First-principles data

At the DFT-LDA level, Mg2Cd [Fm-3m] shows an E<sub>f</sub> of 0.01 eV atom⁻¹.

According to r2SCAN meta-GGA, Sr<sub>2</sub>ZnN<sub>2</sub> [No. 139] has an E<sub>f</sub> of -0.75 eV atom⁻¹.

According to GGA-PBE, ordered W<sub>0.5</sub>Mo<sub>0.5</sub>C [No. 44] has an E<sub>f</sub> of -0.21 eV atom⁻¹.

At the GGA-PBEsol level, GaAlPSb [No. 156] shows an E<sub>f</sub> of -0.24 eV atom⁻¹.

According to LDA+SOC, TiTaRuAl [No. 99] (remark: doubtful: it includes the strain energy of another functional's geometry) has an E<sub>f</sub> of -0.32 eV atom⁻¹.

According to GGA-PBE, RhCuAl<sub>2</sub> [No. 123] has an E<sub>f</sub> of -0.63 eV atom⁻¹.

At the r2SCAN meta-GGA level, Sc3PtAu2 [P-3m1] (remark: doubtful: it includes the strain energy of another functional's geometry) shows an E<sub>f</sub> of -1.02 eV atom⁻¹.

At the DFT-LDA level, tetragonal lead tungstate shows an E<sub>f</sub> of -2.22 eV atom⁻¹. When PbWO4 (I41/a) is measured, the formation enthalpy is -1122 kJ/mol (298 K).

According to WC, MgZn2O3 [I-4m2] has an E<sub>f</sub> of -1.93 eV atom⁻¹.

According to GGA-PBE, NbAgCuAl [No. 99] has an E<sub>f</sub> of -0.11 eV atom⁻¹.

According to r2SCAN meta-GGA, YTiGe [P4/nmm] has an E<sub>f</sub> of -0.80 eV atom⁻¹.

According to GGA-PBE, ZrTi<sub>2</sub>N<sub>3</sub> [No. 139] (remark: doubtful: it includes the strain energy of another functional's geometry) has an E<sub>f</sub> of -1.73 eV atom⁻¹.

At the optB88-vdW level, IrCuGa<sub>2</sub> [No. 123] (remark: doubtful: it relaxed to a cell whose proportions differ from the given one's by over 8%) shows an E<sub>f</sub> of -0.16 eV atom⁻¹.

According to PET-OMat-S (machine-learned potential), TiGa<sub>2</sub> [No. 191] has an E<sub>f</sub> of -0.28 eV atom⁻¹.

According to MACE-MPA-0 (machine-learned potential), TaRhCo2 [P4/mmm] has an E<sub>f</sub> of -0.35 eV atom⁻¹.

At the MACE-MPA-0 (machine-learned potential) level, ordered PdGe<sub>0.5</sub>Si<sub>0.5</sub> [No. 25] shows an E<sub>f</sub> of -0.43 eV atom⁻¹.

According to r2SCAN meta-GGA, K<sub>2</sub>CdCl<sub>4</sub> [No. 139] has an E<sub>f</sub> of -1.84 eV atom⁻¹.

At the GGA-PBEsol level, TaNb<sub>2</sub>N<sub>3</sub> [No. 189] shows an E<sub>f</sub> of -1.34 eV atom⁻¹.

At the GGA-PBEsol level, InGaAlAs<sub>3</sub> [No. 44] shows an E<sub>f</sub> of -0.30 eV atom⁻¹.

At the DFT-LDA level, ordered Ga<sub>0.5</sub>In<sub>0.5</sub>N [No. 122] shows an E<sub>f</sub> of -0.49 eV atom⁻¹.

At the GGA-PBE level, Al2TaRu3 [P4/mmm] (remark: doubtful: it includes the strain energy of another functional's geometry) shows an E<sub>f</sub> of -0.64 eV atom⁻¹.

At the PET-OMAD-S (machine-learned potential) level, TaSiC<sub>2</sub> [No. 156] shows an E<sub>f</sub> of 0.08 eV atom⁻¹.

According to GGA-PBEsol, alpha-cristobalite silica [No. 92] has an E<sub>f</sub> of -2.88 eV atom⁻¹. In the lab, it shows a formation enthalpy of -908.3 kJ/mol (298 K).

At the DFT-LDA level, SnHgS2 [P-4m2] shows an E<sub>f</sub> of -0.19 eV atom⁻¹.